Calculated properties

hybrid DFT (HSE06) gives Na2YCdF8 (space group Pmmm) a calculated band gap of 0.1 eV.
GW (G0W0@HSE06) gives AgCu₂SbSe₄ (space group I4̄2m) a calculated band gap of 0.3 eV.
r2SCAN+rVV10 predicts that Ba₆PdAs₂ (space group C2/m) has a calculated band gap of 0.0 eV.
hybrid DFT (HSE06) predicts that NaSrZnF₆ (space group P312) has a calculated band gap of 0.9 eV.
GW (G0W0@HSE06) gives ThCu₂P₂ (space group P3̄m1) a calculated band gap of 0.3 eV.
Measurements on Ag2MoO4 (Fd-3m) find an optical gap of 3.38 eV (the highest of five samples, the lowest being 3.30 eV, at an unstated temperature, by diffuse reflectance, on a powder). G0W0@r2SCAN predicts that Ag2MoO4 (space group Fd-3m) (on the r2SCAN structure) has a calculated band gap of 3.9 eV.
hybrid DFT (HSE06) gives KAgInBr6 (space group P312) a calculated band gap of 0.3 eV.
hybrid DFT (HSE06) predicts that Tl₃Co₂Cl₈ (space group C2/m) has a calculated band gap of 0.6 eV.